First-principles data

V5Au (space group Cmmm), neutral Vac_Au, 24-atom cell by r²SCAN -> DOS near EF (about ±0.4 eV) 1.072 states/eV per atom
Na4MgSiGeSe6 (space group P1) by HSE06 -> average distance from Ge to its 4 nearest neighbors 2.366 Å
Ga4Al2P3Sb3 (space group Pm), neutral Al_Ga (next to 3 P and 1 Sb), 24-atom cell, from the pure elements by PET-OMat-S (machine-learned potential) -> formation enthalpy -0.31 eV
RbLaS2(11-20) surface (space group R-3m), 6.4 Å film by r2SCAN+D4 -> VBM depth below vacuum 4.16 eV
GaNbO4(110) surface (space group Pnc2), 8.5 Å film by r²SCAN -> VBM depth below vacuum 8.53 eV
LaLuO3 (space group R-3) by TASK -> calculated VBM–CBM gap 5.70 eV; vs experiment: LaLuO3 (Pnma): optical gap = 5.6 eV (at an unstated temperature, on a single crystal)
LuFe2Si2(100) surface (space group I4/mmm), 3.9 Å film by PBEsol -> workfunction 4.42 eV
Cs2Po5 (space group C2/m) by r²SCAN -> formation enthalpy -0.62 eV/atom
Sn4PtS8Se2 (space group Cm), two-dimensional structure, 2 layers by r2SCAN+D3(BJ)-ATM -> calculated minimum vertical band gap 1.528 eV
rhombohedral Cs4PbBr6, In_Pb, 1 in 4 by r2SCAN+rVV10 -> energy of substitution 0.93 eV
Sr2HfBiO6 (space group C2/m) by r²SCAN (remark: doubtful: the average over energy may be far from the value at the Fermi level itself, and can even change the other way) -> DOS near EF (about ±0.4 eV) 0.207 states/eV per atom
CoCu (space group R-3m) by PBEsol -> mean atomic volume 10.8 A^3/atom